Simulation summary

Within r²SCAN, orthorhombic TaTi2 [No. 65] is found to have a D(E) averaged from about 0.2 eV below to about 0.2 eV above E_F of 1.975 states/eV per atom, a direction-averaged Drude plasma frequency of 5.423 eV and a product of resistivity and electron mean free path, averaged over directions of 5.539 10⁻¹⁶ Ω m².
Within HSE06, Sr2CaIn3Bi6 [C2/m] (+3% shear strain between [001] and [010]) is found to have a theoretical E_gap of 0.00 eV.
Within HISS, tetragonal Sn3Ge5 [No. 121] is found to have a V/N of 21.5 A^3/atom.
Within GGA-PBEsol, orthorhombic Pb5Se3Te2 [No. 71] is found to have a V/N of 30.4 A^3/atom.
monoclinic TaGaSeCl4 [No. 5] was studied in r²SCAN+rVV10, where its density equals 4.272 g/cm³, its average nearest-neighbor distance equals 2.415 angstrom, its cell length a equals 10.98 angstrom, its b equals 5.671 angstrom, its cell length c equals 6.537 angstrom and its β (conventional cell) equals 115.8 °.
TlPS2Se2 [P1] (on the lattice of InPS2Se2) was studied in GGA-PBEsol (remark: doubtful), where its ε_s equals 15.9.
Within PBE0, monoclinic FePTe [No. 14] is found to have a lowest Γ-point phonon frequency excluding acoustic modes (imaginary reported as negative) of 119.9 cm-1.
tetragonal W2IrRu [No. 139] was studied in MS-B86bl, where its V/N equals 14.7 A^3/atom.
InAl3N2P2 [Cm] was studied in r²SCAN+SOC, where its D(E) averaged from about 0.2 eV below to about 0.2 eV above E_F equals 0.028 states/eV per atom.
Within PET-OMat-S (machine-learned potential), tetragonal HfAsP [No. 129] is found to have a bulk modulus B_0 of 108 GPa.
Within OFR2, C15b Laves phase CaMgNi4 is found to have a formation enthalpy of -0.17 eV/atom.
Within GGA-PBEsol, YSc2GaN4 [Pmm2] is found to have a conduction-band effective mass of 0.71 mₑ.
tetragonal TiTaGe [No. 139] was studied in HSE12s, where its lowest Γ-point phonon frequency excluding acoustic modes (imaginary reported as negative) equals 125.1 cm-1.
Within GGA-PBEsol, tetragonal Hf2ZrNi4Sb4 [No. 121] is found to have a conduction-band effective mass of 1.11 mₑ.
Within rev-vdW-DF2, trigonal Ge3SSeTe4 [No. 156] is found to have a D(E) averaged from about 0.2 eV below to about 0.2 eV above E_F of 0.661 states/eV per atom.
Within PBEsol+D3(BJ), rhombohedral AgSbF6 [No. 148] (at 3 GPa) (remark: without LO-TO splitting) is found to have a maximum zone-center phonon frequency (no LO-TO splitting) of 608 cm-1.
Within r²SCAN+SOC, tetragonal HfZr2Cu [No. 123] is found to have a formation enthalpy of -0.09 eV/atom.
Within GGA-PBEsol, tetragonal ZrV2NbN4 [No. 123] (remark: not the ground state) is found to have a net magnetization of 0.11 μ_B/atom.
Within HSE06, rhombohedral SrAg2Cu [No. 160] is found to have a D(E) averaged from about 0.2 eV below to about 0.2 eV above E_F of 0.320 states/eV per atom and a mean magnitude of the group velocity on the Fermi surface of 8.872 10⁵ m/s.
Within GGA-PBEsol, trigonal MgZn2Se3 [No. 164] is found to have an elastic constant C44 of 40.77 GPa, a polycrystalline Poisson's ratio ν (Hill average) of 0.273, a speed of sound (longitudinal, polycrystalline) of 4.767 km/s, a transverse sound velocity v_t of the polycrystalline aggregate of 2.663 km/s and a Debye characteristic temperature from elastic data of 330.8 K.
Within TASK, rhombohedral Sc2In2GaN5 [No. 166] is found to have a conduction-band effective mass of 0.53 mₑ.
Al3PAsSb [C222] (-2% uniaxial strain along [010]) was studied in B3PW91, where its theoretical E_gap equals 2.01 eV.
Within r²SCAN+D3(BJ), In2Se5S [P1] is found to have a cell length a of 4.037 angstrom, a b of 6.896 angstrom, a cell length c of 8.910 angstrom, a density of 4.862 g/cm³, an average nearest-neighbor distance of 2.431 angstrom and a shortest In–neighbor distance in the first coordination shell of 2.479 angstrom.
rhombohedral Zn4SnTe5 [No. 166] was studied in r²SCAN, where its density equals 6.758 g/cm³, its average nearest-neighbor distance equals 2.880 angstrom, its cell length a equals 4.128 angstrom, its cell length c equals 50.87 angstrom and its mean distance between the zinc site and the 6 closest atoms equals 2.891 angstrom.
cubic Ca3GaO [No. 221] was studied in r²SCAN, where its density equals 3.124 g/cm³, its average nearest-neighbor distance equals 2.590 angstrom, its cell length a equals 4.784 angstrom and its mean distance between the gallium site and the 12 closest atoms equals 3.383 angstrom.
NiInSn [Ima2] was studied in HSE06 (remark: doubtful), where its D(E) averaged from about 0.2 eV below to about 0.2 eV above E_F equals 0.360 states/eV per atom.
tetragonal IrNi2InB [No. 123] was studied in PET-OMat-S (machine-learned potential), where its formation enthalpy equals -0.20 eV/atom.
Within HSE06, orthorhombic Na2GeBr2Cl2 [No. 65] is found to have a density of 3.005 g/cm³, an average nearest-neighbor distance of 2.774 angstrom, a cell length a of 7.995 angstrom, a b of 12.03 angstrom, a cell length c of 4.013 angstrom and an average distance between Br and its 4 nearest neighbours of 2.913 angstrom.
Within r²SCAN, Mg5O2Te3 [I-4m2] (remark: doubtful: two programs disagree under PBEsol) is found to have an extraordinary minus ordinary refractive index of 0.067.
orthorhombic TaNbFe [No. 74] was studied in HISS, where its lowest Γ-point phonon frequency excluding acoustic modes (imaginary reported as negative) equals -53.71 cm-1.
orthorhombic TaIrCu [No. 44] was studied in SevenNet-0 (machine-learned potential), where its lowest Γ-point phonon frequency excluding acoustic modes (imaginary reported as negative) equals 85.18 cm-1.
Within MEAM (force field), fcc Ca is found to have a V/N of 43.4 A^3/atom. Experiment gives it a volume of 43.34 Å³/atom (diffraction).